Calculated properties

Cd4Se3S in P-43m, cubic by PBEsol => volume 27.3 Å³ per atom
beryllium aluminum oxide (BeAl2O4) in P21/m, monoclinic by PBE => density 2.847 g/cm³, mean distance to the nearest neighbour 1.717 Å, lattice constant a 7.544 Å, lattice constant b 2.958 Å, lattice constant c 7.581 Å, β of the conventional cell 118.9 ° [measured: BeAl2O4 (chrysoberyl, Pnma): density 3.7 g/cm³ (from specific gravity)]
V2CSi in R-3m, rhombohedral, (11-20)-oriented surface, 5.7 Å film by PBEsol => density of states within about 0.2 eV of the Fermi level 0.837 states/eV per atom
SnCuNi2 in Ama2, orthorhombic by PET-OMat-S (machine-learned potential) => lowest optical phonon at the zone centre (negative if imaginary) 79.94 cm⁻¹
InAl5N6 in Cm by HSE06@PBE => calculated band gap 3.74 eV
W2Ta in Fmmm, orthorhombic, (001)-oriented surface, 13.5 Å film by LDA => density of states within about 0.2 eV of the Fermi level 0.600 states/eV per atom
Ni3Fe2 in C2/m, monoclinic by PBEsol => volume 10.7 Å³ per atom
TaNiSi in F-43m, (110) surface, 4.0 Å film by PBEsol => work function 4.54 eV
baddeleyite-type TaNO, (001)-oriented surface, 7.6 Å film by vdW-DF-cx => calculated band gap 1.80 eV [measured: bulk TaNO (P21/c): band gap 2.4 eV (powder, diffuse reflectance)]
Pd2Ni3 in Immm by MEAM (force field) (remark: without LO-TO splitting) => top optical phonon 270 cm⁻¹
L10 PdAu in P4/mmm by EAM (force field) => volume 15.8 Å³ per atom
O3-RhNaO2 in R-3m, rhombohedral, nickel-for-rhodium substitution, under +0.75% of biaxial strain in the (0001) plane, 1 in 7 by PBEsol (remark: doubtful) => substitution energy 0.13 eV
SnSi3 in P3m1, trigonal, phosphorus-for-tin substitution, 1 in 9 by PBE0 => largest spin moment on one atom 0.062 μB
PtWS3Te in P3m1, trigonal by rev-vdW-DF2 => density of states within about 0.4 eV of the Fermi level 0.451 states/eV per atom
TiGeSi in C2/c, monoclinic by LDA => density of states within about 0.2 eV of the Fermi level 0.353 states/eV per atom
LaSbTe in P4/nmm, tetragonal, neutral lanthanum vacancy, 24-atom cell, from the pure elements by r2SCAN+D3(BJ) (remark: doubtful: it includes the strain energy of another functional's geometry) => defect formation energy 6.88 eV